DFT results

1. Ti2Ga (space group P63/mmc): DFT-PBE (remark: without LO-TO splitting) highest-frequency Γ mode without LO–TO splitting 296 cm⁻¹
2. NaCl-type barium sulfide, +1.5% biaxial strain parallel to (001): DFT-PBEsol (remark: without LO-TO splitting) highest-frequency Γ mode without LO–TO splitting 158 cm⁻¹ [measured: unstrained BaS (Fm-3m): highest zone-centre phonon 150 cm⁻¹ (infrared reflection TO mode)]
3. beta-lithium aluminide, +0.75% biaxial strain parallel to (001): DFT-PBEsol (remark: without LO-TO splitting) highest-frequency Γ mode without LO–TO splitting 367 cm⁻¹
4. tetradymite-type Sb2SeTe2, +0.75% biaxial strain parallel to (0001): PBE+D3(BJ) (remark: without LO-TO splitting) highest-frequency Γ mode without LO–TO splitting 177 cm⁻¹ [measured: unstrained Sb2SeTe2 (rhombohedral tetradymite-type, R-3m): highest zone-centre phonon 168 cm⁻¹ (300 K, polarised micro-Raman)]
5. Sn11Si (space group Cm): GFN1-xTB (tight binding) (remark: without LO-TO splitting) highest-frequency Γ mode without LO–TO splitting 328 cm⁻¹
6. TaN (tantalum nitride) (space group P63/mmc), -4.5% biaxial strain parallel to (0001): DFT-PBEsol (remark: without LO-TO splitting) highest-frequency Γ mode without LO–TO splitting 649 cm⁻¹
7. RuNiSi2 (space group P21): DFT-PBEsol (remark: without LO-TO splitting) highest-frequency Γ mode without LO–TO splitting 441 cm⁻¹
8. Sb2Te3, sheet: PET-MAD-S 1.6 (machine-learned potential) (remark: without LO-TO splitting) highest-frequency Γ mode without LO–TO splitting 180 cm⁻¹
9. ThTe2I2, sheet: DFT-PBEsol (remark: without LO-TO splitting) highest-frequency Γ mode without LO–TO splitting 205 cm⁻¹
10. CaCl2 (calcium chloride) (space group Fm-3m), +2% biaxial strain parallel to (001): AM05 (remark: without LO-TO splitting) highest-frequency Γ mode without LO–TO splitting 192 cm⁻¹
11. CsKBr2 (space group P-3m1), +1.5% biaxial strain parallel to (0001): PET-OMat-S (machine-learned potential) (remark: without LO-TO splitting) highest-frequency Γ mode without LO–TO splitting 113 cm⁻¹
12. AlNbO4 (space group Pnc2), -2.25% biaxial strain in the (100) plane: DFT-PBE (remark: without LO-TO splitting) highest-frequency Γ mode without LO–TO splitting 876 cm⁻¹